DFT results

| formula | symmetry | case | method | remark | calculated band gap [eV] | experimental value |
|---|---|---|---|---|---|---|
| GaRuCl6 | R-3 | +1.5% (0001) biaxial strain | HSE | - | 1.67 | - |
| ScLa4SbSe2 | P2/m | - | HISS | - | 0.00 | - |
| TaCoIrAl5 | P2 | P2 order | HSE | - | 0.00 | - |
| MoRu2B4 | Immm | - | GGA-PBEsol | - | 0.00 | - |
| Nb8Ti | I4/mmm | -2.4% biaxial strain in the (100) plane | GGA-PBEsol | - | 0.00 | - |
| BeO | P42/mnm | - | LDA (VWN) | - | 7.21 | BeO (wurtzite, P63mc): band gap = 10.6 eV |
| Mn4P3 | C2/m | at 3 GPa | HSE | - | 0.00 | - |
| Pb3O4 | Pbam | - | r²SCAN | - | 1.31 | Pb3O4 (P42/mbc): band gap = 2.1 eV (powder, optical) |
| MoWNbS6 | P3m1 | uniaxial ε_[11-20] = +3%, ε⊥ = 0 | rev-vdW-DF2 | - | 0.00 | - |
| Ga2Pt2ScAg | P-3m1 | - | HSEsol | - | 0.00 | - |
| ordered Ga0.125Al0.875P0.25As0.75 | Pm | - | LAK | - | 2.13 | - |
| Au3Pd3V2 | Fmmm | - | PBEsol+DMFT | - | 0.00 | - |
| Fe3C | R-3c | 120° magnetic order | DFT-LDA | - | 0.00 | Fe3C (Pnma): band gap = 0 eV (a metal, no gap) |
| Nb2Ta6Zr | P-3m1 | - | r²SCAN | - | 0.00 | - |
| ZnNbF6 | Fm-3m | -1.5% biaxial strain in the (001) plane | optB86b-vdW | - | 0.00 | - |
| alpha-MoB2 | P6/mmm | -0.5% uniaxial strain along [1-100] | HSE | - | 0.00 | unstrained MoB2 (hexagonal, P6/mmm): band gap = 0 eV (metallic, no gap) |
| In5BAs6 | Pm | +2% (001) biaxial strain | GGA-PBEsol | - | 0.00 | - |
| VNO2F6 | Cmmm | at 2 GPa | DD-r2SCANH | - | 7.48 | - |
| ordered Si0.5Ge0.5O2 | I-4 | - | HSEsol | - | 6.76 | - |
| PdAg2Ba | Cmcm | - | HSE | - | 0.00 | - |
| CoTa2 | I4/mcm | -0.8% [001] uniaxial strain | r²SCAN | - | 0.00 | unstrained CoTa2 (C16, I4/mcm): band gap = 0 eV (a metal, no gap) |
| Ru2CuPt2Co2 | Pm | - | r²SCAN | - | 0.00 | - |
| Ca2ZrTaO6 | Fm-3m | - | HSEsol+SOC | - | 0.00 | - |
| CoRu2Sb | Fm-3m | +3% biaxial strain in the (111) plane | rVV10 | - | 0.00 | - |
| V3Sb | Pm-3n | using the Nb3Sb cell parameters | r²SCAN | - | 0.00 | unstrained V3Sb (A15, Pm-3n): band gap = 0 eV (a metal, no gap) |
| AlCaSbS | R3m | - | GGA-PBEsol | - | 1.35 | - |
| Mo3Re2V2 | C2/m | - | GGA-PBEsol | - | 0.00 | - |
| MnAu5Ag4 | P2/m | - | HSE | not the ground state | 0.00 | - |
| AuCl3 | P21/c | +2.25% biaxial strain in the (001) plane | evGW0@r2SCAN | - | 3.61 | - |
| ordered Sc2P0.5As0.5Bi | P2/m | -1% (010) biaxial strain | HSE | - | 0.00 | - |
| KRb2As | P63/mmc | -0.5% (0001) biaxial strain | HSE | - | 0.49 | - |
| Lu2C2N4O | C2/c | - | r2SCAN0 | - | 5.93 | - |